First-principles data

The (001) surface of Zr2AlN3 (space group I4/mmm) (20.0 Å film) was studied in GGA-PBEsol, where its mean distance to the nearest neighbour equals 2.080 Å, its distance between the film's outermost nuclei equals 17.49 Å and its shortest distance between two atoms equals 1.957 Å. The (11-20) surface plane of YAlO3 (yttrium orthoaluminate) (space group R-3c, No. 167) (10.5 Å thick layer) was studied in GGA-PBEsol, where its mean distance to the nearest neighbour equals 1.933 Å, its distance between the film's outermost nuclei equals 9.773 Å and its shortest distance between two atoms equals 1.818 Å. Within r²SCAN, the (100) surface of IrCoGeSi (space group P21) (4.6 Å film) is found to have a mean distance to the nearest neighbour of 2.385 Å, a distance between the film's outermost nuclei of 3.170 Å and a shortest distance between two atoms of 2.301 Å. A sheet of TiSSe (space group P3m1) (3 layers) was studied in PBE+D3(BJ), where its mean distance to the nearest neighbour equals 2.452 Å, its height between the outermost atoms equals 14.50 Å and its mean spacing of the layers equals 5.702 Å. Within GGA-PBEsol, the (100) ThCo2Sn2 surface (space group P4/nmm, No. 129) (6.6 Å thick layer) is found to have a mean distance to the nearest neighbour of 2.553 Å, a distance between the film's outermost nuclei of 4.846 Å and a shortest distance between two atoms of 2.384 Å. the (0001) alpha-quartz silica surface (space group P3221, No. 154) (9.1 Å thick layer) was studied in r²SCAN, where its mean distance to the nearest neighbour equals 1.584 Å, its distance between the film's outermost nuclei equals 8.216 Å and its shortest distance between two atoms equals 1.513 Å. Within GGA-PBEsol, the (001) surface of RuNiSi2 (space group P21) (4.6 Å film) is found to have a mean distance to the nearest neighbour of 2.351 Å, a distance between the film's outermost nuclei of 2.948 Å and a shortest distance between two atoms of 2.313 Å. The (100) surface plane of YNbO4 (yttrium niobate) (space group P21, No. 4) (15.6 Å thick layer) was studied in GGA-PBE, where its mean distance to the nearest neighbour equals 1.995 Å, its distance between the film's outermost nuclei equals 14.86 Å and its shortest distance between two atoms equals 1.812 Å. Within GGA-PBE, the (100) TiWO4 surface (space group P-421m, No. 113) (9.6 Å thick layer) is found to have a mean distance to the nearest neighbour of 1.899 Å, a distance between the film's outermost nuclei of 9.575 Å and a shortest distance between two atoms of 1.831 Å. the (001) Co2Si-type dinickel germanide surface (14.5 Å thick layer) was studied in GGA-PBE, where its mean distance to the nearest neighbour equals 2.394 Å, its distance between the film's outermost nuclei equals 13.30 Å and its shortest distance between two atoms equals 2.256 Å. The (110) surface of SnSi2 (space group I4/mmm) (11.8 Å film) was studied in GGA-PBEsol, where its mean distance to the nearest neighbour equals 2.631 Å, its distance between the film's outermost nuclei equals 9.172 Å and its shortest distance between two atoms equals 2.430 Å. Within GGA-PBE, the (110) surface of tetragonal SiS2 (space group I-42d) (10.0 Å film) is found to have a mean distance to the nearest neighbour of 2.095 Å, a distance between the film's outermost nuclei of 9.827 Å and a shortest distance between two atoms of 1.951 Å. the (001) fcc nickel surface (8.7 Å thick layer) was studied in GGA-PBEsol, where its mean distance to the nearest neighbour equals 2.414 Å, its distance between the film's outermost nuclei equals 6.836 Å and its shortest distance between two atoms equals 2.406 Å. The (001) surface plane of BiS2 (bismuth disulfide) (space group C2/m, No. 12) (13.2 Å thick layer) was studied in r²SCAN, where its mean distance to the nearest neighbour equals 2.401 Å, its distance between the film's outermost nuclei equals 12.52 Å and its shortest distance between two atoms equals 2.067 Å. Within GGA-PBEsol, the (100) ZrWTe8 surface (space group P422, No. 89) (19.4 Å thick layer) is found to have a mean distance to the nearest neighbour of 2.841 Å, a distance between the film's outermost nuclei of 17.18 Å and a shortest distance between two atoms of 2.811 Å. A 2D sheet of beta-indium monoselenide (3 ML) was studied in PBE+D3(BJ), where its mean distance to the nearest neighbour equals 2.661 Å, its height between the outermost atoms equals 22.13 Å and its mean spacing of the layers equals 8.374 Å. Within GGA-PBE, the (110) surface of Cs2GeF6 (space group Fm-3m) (13.0 Å film) is found to have a mean distance to the nearest neighbour of 2.130 Å, a distance between the film's outermost nuclei of 12.06 Å and a shortest distance between two atoms of 1.824 Å. A 2D sheet of MoSeTe (space group P-3m1, No. 164) (4 ML) was studied in r2SCAN+D3(BJ), where its mean distance to the nearest neighbour equals 2.598 Å, its height between the outermost atoms equals 24.04 Å and its mean spacing of the layers equals 6.886 Å. the (11-20) HfNiSi4 surface (space group R-3m, No. 166) (7.3 Å thick layer) was studied in GGA-PBEsol, where its mean distance to the nearest neighbour equals 2.343 Å, its distance between the film's outermost nuclei equals 5.699 Å and its shortest distance between two atoms equals 2.253 Å. The (11-20) surface of InAlPSb (space group P3m1) (4.3 Å film) was studied in GGA-PBE, where its mean distance to the nearest neighbour equals 2.451 Å, its distance between the film's outermost nuclei equals 2.929 Å and its shortest distance between two atoms equals 2.321 Å. the (100) SnSiO4 surface (space group Pmn21, No. 31) (7.4 Å thick layer) was studied in r²SCAN, where its mean distance to the nearest neighbour equals 1.816 Å, its distance between the film's outermost nuclei equals 6.636 Å and its shortest distance between two atoms equals 1.625 Å. Within GGA-PBE, the (110) surface of B2 PdCu (space group Pm-3m) (8.5 Å film) is found to have a mean distance to the nearest neighbour of 2.590 Å, a distance between the film's outermost nuclei of 6.347 Å and a shortest distance between two atoms of 2.583 Å. Within r²SCAN, the (010) In5NP3As surface (space group Imm2, No. 44) (6.1 Å thick layer) is found to have a mean distance to the nearest neighbour of 2.433 Å, a distance between the film's outermost nuclei of 4.836 Å and a shortest distance between two atoms of 2.165 Å. the (110) AgSe surface (space group F-43m, No. 216) (8.4 Å thick layer) was studied in GGA-PBE, where its mean distance to the nearest neighbour equals 2.513 Å, its distance between the film's outermost nuclei equals 6.692 Å and its shortest distance between two atoms equals 2.500 Å. Within PBE+D3(BJ), a sheet of MoTe2 (space group P21/m) (1 layer) is found to have a mean distance to the nearest neighbour of 2.732 Å, a height between the outermost atoms of 4.145 Å, a lattice constant a of 3.384 Å and a lattice constant b of 6.336 Å. the (100) IrPdGe surface (space group P4/nmm, No. 129) (5.7 Å thick layer) was studied in GGA-PBEsol, where its mean distance to the nearest neighbour equals 2.456 Å, its distance between the film's outermost nuclei equals 4.045 Å and its shortest distance between two atoms equals 2.438 Å. Within GGA-PBE, the (10-10) surface of GaAl (space group R-3m) (6.7 Å film) is found to have a mean distance to the nearest neighbour of 2.840 Å, a distance between the film's outermost nuclei of 5.768 Å and a shortest distance between two atoms of 2.807 Å. The (010) surface plane of Mo2C (dimolybdenum carbide) (space group Pbcn, No. 60) (12.1 Å thick layer) was studied in GGA-PBE, where its mean distance to the nearest neighbour equals 2.083 Å, its distance between the film's outermost nuclei equals 10.70 Å and its shortest distance between two atoms equals 2.025 Å. ZrCl4 (zirconium tetrachloride) (space group P2/c, No. 13) was studied in PBE+D3(BJ) (remark: doubtful), where its mean distance to the nearest neighbour equals 2.392 Å and its lattice constant a equals 6.297 Å. In experiments on ZrCl4 (P2/c), a = 6.361, b = 7.407, c = 6.256 Å (X-ray diffraction, on the paper's own axes). Within GGA-PBEsol, the (11-20) Cs2PtC2 surface (space group P-3m1, No. 164) (8.4 Å thick layer) is found to have a mean distance to the nearest neighbour of 2.136 Å, a distance between the film's outermost nuclei of 5.615 Å and a shortest distance between two atoms of 1.275 Å. Within GGA-PBE, the (110) Li3In surface (space group Fm-3m, No. 225) (7.0 Å thick layer) is found to have a mean distance to the nearest neighbour of 2.759 Å, a distance between the film's outermost nuclei of 4.776 Å and a shortest distance between two atoms of 2.637 Å. Within PBE+D3(BJ), a 2D sheet of Ga2TeSe (space group P3m1, No. 156) (3 ML) is found to have a mean distance to the nearest neighbour of 2.513 Å, a height between the outermost atoms of 21.04 Å and a mean spacing of the layers of 8.072 Å.